Within vdW-DF3-opt1, BiSbP₂Te₆ (No. 8) ((100) in-plane biaxial strain of -3%) is found to have a mean atomic volume of 28.9 A^3/atom.

Within LDA, B2 VRu (Pm-3m) (+1.2% uniaxial strain along [111]) is found to have a mean atomic volume of 13.0 A^3/atom. Experiment gives unstrained VRu (Pm-3m) a volume of 13.50 Å³/atom (diffraction).

HfZr₃Si₂Ge₂ (No. 6) was studied in PET-MAD-S 1.6 (machine-learned potential), where its mean atomic volume equals 18.1 A^3/atom.

Within SevenNet-l3i5 (machine-learned potential), K₂NaZrOF₅ (No. 107) is found to have a mean atomic volume of 16.9 A^3/atom.

Within rVV10, C₆F₁₅P (No. 148) (P = 1.5 GPa) is found to have a mean atomic volume of 11.4 A^3/atom. Experiment gives C6F15P (R-3) at ambient pressure a volume of 12.85 Å³/atom (100 K, diffraction).

Within GGA-PBEsol, CoNi₃Si₈ (No. 65) is found to have a mean atomic volume of 12.8 A^3/atom.

Within MACE-MPA-0 (machine-learned potential), In₃AsSb₂ (No. 164) (P-3m1 configuration, 17% heteroatomic pairs) is found to have a mean atomic volume of 26.9 A^3/atom.

Zr3Ir2RhAl3 (P-62m) was studied in GGA-PBEsol, where its mean atomic volume equals 16.9 A^3/atom.